At the r²SCAN level, orthorhombic Al2 Ca1 Cu3 [Cmcm] shows a ħω_p of 4.18 eV, a Fermi-surface rms average of v_F of 5.62 ×10⁵ m/s, an interconnect figure of merit ρλ of 16.9 ×10⁻¹⁶ Ω m², a plasma frequency along the direction where it is lowest of 3.98 eV, a maximum Drude plasma frequency of 4.39 eV and a resistivity scaling figure of merit ρλ for the best axis of 15.6 ×10⁻¹⁶ Ω m². According to r²SCAN shifted to the HSE06 gap, rhombohedral Na1 Nb1 O12 P3 Sc1 [R3c] has an optical absorption edge at 1 μm⁻¹ (direct transitions only) of 4.34 eV, a calculated excess of the optical onset over the energy gap of 0.16 eV, an optical absorption edge at 10 μm⁻¹ (direct transitions only) of 4.56 eV, an α at 589 nm (direct transitions only) of 0.00 per μm and an ideal solar cell efficiency for a 0.5 μm thick absorber with direct absorption only of 0.0 %. According to r²SCAN, ZrSiO4 [I41/amd] has a compression modulus of 226 GPa. Experimentally, ZrSiO4 (I41/amd) has a bulk modulus of 229.3 GPa (single crystal, 295 K, Voigt-Reuss-Hill average of measured adiabatic elastic constants). According to r²SCAN + SOC, trigonal K1 O3 Rb1 Se1 [P-3m1] has a SOC-induced valence-band spin splitting of 0.00 meV, a valence-band linear Rashba/Dresselhaus spin-splitting coefficient of 0.00 eV Å, a CB spin splitting of 0.00 meV and a linear spin-splitting coefficient of the conduction band of 0.00 eV Å. According to r²SCAN, rhombohedral Bi2 Li1 O6 Pd1 [R3] has an E(VB) − E(VB−1) in the spin channel of the valence-band maximum of 0.07 eV. At the r²SCAN level, orthorhombic La2 Mg4 Ni1 Pt1 [Amm2] shows an interband imaginary permittivity ε″ at 0.5 eV of 61, an interband imaginary permittivity ε″ at 0.75 eV of 45, an interband imaginary permittivity ε″ at 1 eV of 29, an interband imaginary permittivity ε″ at 1.25 eV of 24, an interband imaginary permittivity ε″ at 1.5 eV of 24 and an interband imaginary permittivity ε″ at 2 eV of 24. At the r²SCAN+U level, monoclinic Cr3 O8 Tl1 [C2/m] shows a m_e* (DOS) of 8.0 m_e, an effective density of states in the conduction band at 300 K of 5.7e+20 cm⁻³, an energy offset of the next same-spin conduction band of 0.04 eV, an effective mass of holes of 7.0 m_e, a m*_DOS,h of 7.7 m_e and an effective DOS N_v (T = 300 K) of 5.4e+20 cm⁻³. According to r²SCAN, orthorhombic Mg6 Pt1 Rh5 [Immm] has a density of states at the Fermi level of 0.40 per eV per atom. At the r²SCAN level, orthorhombic C3 Mn1 U2 [Immm] shows a density of states at the Fermi level of 0.57 per eV per atom. At the r²SCAN shifted to the HSE06 gap + SOC level, tetragonal Rb2 S4 U1 [I4/mmm] shows a long-wavelength refractive index of 2.61, an optical dielectric constant of 6.82, a n(589 nm) of 2.62, a long-wavelength birefringence of 0.314, a Δn at 589 nm of 0.267 and an optical absorption edge at 1 μm⁻¹ (direct transitions only) of 1.16 eV. According to r²SCAN, triclinic Gd2 Mo1 O12 Se3 [P-1] has an E(VB) − E(VB−1) in the spin channel of the valence-band maximum of 0.02 eV. At the r²SCAN+rVV10 level, monoclinic Br4 Li1 Pa1 [C2/m] shows a magnetic moment per atom of 0.3 μB/atom. At the r²SCAN level, monoclinic Cu3 Si2 Y1 [C2/m] shows a mean net atomic charge of Y from Bader analysis of 1.70 e, a mean net atomic charge of Cu from Bader analysis of -0.22 e and a mean net atomic charge of Si from Bader analysis of -0.52 e. According to r²SCAN+rVV10, InBr3 [C2/m] has a stiffness coefficient c46 of -1.5 GPa. At the r²SCAN level, Zr4ZnC3 [P63/mmc] shows a reflectivity (450 nm) of 43 %, a reflectivity (550 nm) of 40 %, a reflectivity (633 nm) of 36 % and a reflectivity (650 nm) of 37 %. At the r²SCAN level, monoclinic Hf1 Pd1 Zn11 [C2/m] shows a Hf 5d projected DOS at the Fermi level (states/eV per Hf atom) of 0.99, a Pd 4d projected DOS at the Fermi level (states/eV per Pd atom) of 0.17 and a Zn 3d projected DOS at the Fermi level (states/eV per Zn atom) of 0.007. According to r²SCAN, orthorhombic As1 Au5 Ca6 [Immm] has an Au 5d electron count per atom (filled states) of 9.9, a band center ε_5d − E_F of occupied Au states of -4.70 eV, an As 4s electron count per atom (filled states) of 1.8, a band center ε_4s − E_F of occupied As states of -10.65 eV, an As 4p electron count per atom (filled states) of 4.9 and a band center ε_4p − E_F of occupied As states of -2.35 eV. According to r²SCAN+rVV10, monoclinic Nb1 Ni2 Te3 [P21/m] has an interband imaginary permittivity ε″ at 0.5 eV of 23, an interband imaginary permittivity ε″ at 0.75 eV of 13, an interband imaginary permittivity ε″ at 1 eV of 11, an interband imaginary permittivity ε″ at 1.25 eV of 12, an interband imaginary permittivity ε″ at 1.5 eV of 14 and an interband imaginary permittivity ε″ at 2 eV of 15. According to r²SCAN+rVV10, SrPb2O2Te [P21/m] has a V/N of 24 Å³ per atom. According to r²SCAN+rVV10, monoclinic C16H8O8Th [C2/c] has a Th 6d electron count per atom (filled states) of 1.4, a band center ε_6d − E_VBM of occupied Th states of -4.71 eV, a Th 5f electron count per atom (filled states) of 0.6, a band center ε_5f − E_VBM of occupied Th states of -2.79 eV, a H 1s electron count per atom (filled states) of 0.7 and a band center ε_1s − E_VBM of occupied H states of -5.02 eV. At the r²SCAN + SOC level, monoclinic K4Mo2O6S2·3H2O [C2/c] shows a SOC-induced valence-band spin splitting of 0.00 meV, a valence-band linear Rashba/Dresselhaus spin-splitting coefficient of 0.00 eV Å, a CB spin splitting of 0.00 meV and a linear spin-splitting coefficient of the conduction band of 0.00 eV Å. At the r²SCAN level, monoclinic As1 O33 Ta12 [C2] shows an incompressibility K of 194 GPa. According to r²SCAN, Gd2Zr2O7 [C2/m] has a principal EFG component V_zz at the Gd site of -14.7 ×10²¹ V/m², a Gd-site field-gradient asymmetry parameter of 0.34, a Gd NQCC (absolute value) of 451 MHz, a highest NQR transition frequency for Gd of 229 MHz, a principal EFG component V_zz at the Zr site of -3.42 ×10²¹ V/m² and a Zr-site field-gradient asymmetry parameter of 0.93. At the r²SCAN level, orthorhombic B2 Eu1 H8 [Pbcn] shows a principal EFG component V_zz at the Eu site of 7.58 ×10²¹ V/m², a Eu-site field-gradient asymmetry parameter of 0.38, a Eu NQCC (absolute value) of 166 MHz, a highest NQR transition frequency for Eu of 48.3 MHz, a principal EFG component V_zz at the B site of 0.28 ×10²¹ V/m² and a B-site field-gradient asymmetry parameter of 0.33. At the r²SCAN level, cubic Au6 Ba12 Ca1 [Im-3] shows a magnetic moment per atom of 0.0 μB/atom. At the r²SCAN level, cubic Al1 Se8 V4 [F-43m] shows a formation enthalpy of -1.0 eV/atom. According to r²SCAN, tetragonal Ga8 La2 Pt1 [P4/mmm] has a principal EFG component V_zz at the La site of 0.56 ×10²¹ V/m², a La-site field-gradient asymmetry parameter of 0.00, a La NQCC (absolute value) of 2.77 MHz and a highest NQR transition frequency for La of 0.593 MHz. At the r²SCAN level, cubic Au1 Ba2 Rh1 Zn6 [Fm-3m] shows a Ba 5p electron count per atom (filled states) of 6.0, a band center ε_5p − E_F of occupied Ba states of -14.43 eV, a Rh 4d electron count per atom (filled states) of 8.9, a band center ε_4d − E_F of occupied Rh states of -2.81 eV, an Au 5d electron count per atom (filled states) of 9.8 and a band center ε_5d − E_F of occupied Au states of -5.41 eV. According to r²SCAN, orthorhombic Ag1 As1 F7 [Pnma] has a mean net atomic charge of Ag from Bader analysis of 1.37 e, a mean net atomic charge of As from Bader analysis of 3.26 e and a mean net atomic charge of F from Bader analysis of -0.66 e. At the r²SCAN level, trigonal Am6 Cr1 S14 Si2 [P3] shows an electronic density of states N(E_F) with SO coupling of 0.63 per eV per atom. According to r²SCAN, Li4Sc3USe8 [R-3m] has a Sc 3d electron count per atom (filled states) of 1.6, a U 6d electron count per atom (filled states) of 2.3, a U 5f electron count per atom (filled states) of 3.1, a band center ε_5f − E_F of occupied U states of -0.82 eV, a Se 4p electron count per atom (filled states) of 4.8 and a band center ε_4p − E_F of occupied Se states of -3.74 eV. According to r²SCAN + SOC, orthorhombic Cu2 Ir1 Ni3 [Fddd] has a MAE/V of 8.77 MJ/m³, a magnetic anisotropy energy (MAE) of 0.95 meV per magnetic atom, an anisotropy field B_a of 49 T, a magnetic hardness parameter √(K/(μ₀M_s²)) of 7.31, a BH_max limit of 41 kJ/m³ and a magnetization due to electron spin of 0.45 T.